Calculated properties

Task: estimate the DFT-PBEsol result for rhombohedral Ca1 F4 Sr1 in R-3m.
Answer: volume 15 Å³/atom

Task: estimate the PET-OMAD-S (machine-learned potential) result for monoclinic C2 Ga1 V1 in Cm (+4.5% biaxial strain parallel to (001)).
Answer: volume 12 Å³/atom

Task: estimate the DFT-PBE result for tetragonal O2 Ti1 in P4_2nm.
Answer: volume 11 Å³/atom
In experiments on O2 Ti1 (P42/mnm), the volume is 10.41 Å³/atom (diffraction).

Task: estimate the DFT (r2SCAN) result for TaNb4N5 in Cm (-3% biaxial strain in the (001) plane).
Answer: volume 10 Å³/atom

Task: estimate the DFT-PBE result for orthorhombic O3 Ru1 Sr1 in Cmcm.
Answer: volume 12 Å³/atom
When O3 Ru1 Sr1 (Pnma) is measured, the volume is 12.08 Å³/atom (diffraction).

Q: What does DFT (LDA) give for double perovskite Ba2YBiO6 in Fm-3m (at 2.5 GPa)?
A: The volume is 15 Å³/atom.
In the lab, Ba2YBiO6 (Fm-3m) at ambient pressure shows a volume of 15.73 Å³/atom (diffraction).

Q: What does DFT-PBEsol give for L12 Fe3Al?
A: The volume is 12 Å³/atom.

Q: What does DFT-PBEsol give for Co2IrPd2Si5 in P4mm (at 6 GPa)?
A: The volume is 12 Å³/atom.

Q: What does PET-MAD-S 1.6+D3(BJ) (machine-learned potential) give for rhombohedral Al1 As1 Ga1 Sb1 in R3m (+2% biaxial strain parallel to (0001))?
A: The volume is 26 Å³/atom.

Q: What does PBE+D3(BJ) give for Al1 Sb1 (-2.4% uniaxial strain parallel to [110])?
A: The volume is 29 Å³/atom.
Experimentally, unstrained Al1 Sb1 (F-43m) has a volume of 28.86 Å³/atom (diffraction).

Q: What does DFT-PBE give for rhombohedral Ni6 Pt1 Sn4 Tb2 in R-3m?
A: The volume is 18 Å³/atom.

Task: estimate the DFT-PBEsol result for orthorhombic As3 Cu4 Mn4 P1 in Amm2 (+1% biaxial strain parallel to (001)) (remark: not the ground state).
Answer: volume 13 Å³/atom

Q: What does SevenNet-l3i5 (machine-learned potential) give for μ-Nb6Fe7 in R-3m?
A: The volume is 14 Å³/atom.

Task: estimate the DFT-PBEsol result for rhombohedral Al3 O6 Sc1 in R3.
Answer: volume 9 Å³/atom

Q: What does DFT-PBEsol give for trigonal Al2 As1 Sr1 Zn1 in P3m1?
A: The volume is 23 Å³/atom.

Q: What does SevenNet-l3i5 (machine-learned potential) give for InGa2Al2As5 in I-4m2 (+1% biaxial strain in the (001) plane)?
A: The volume is 25 Å³/atom.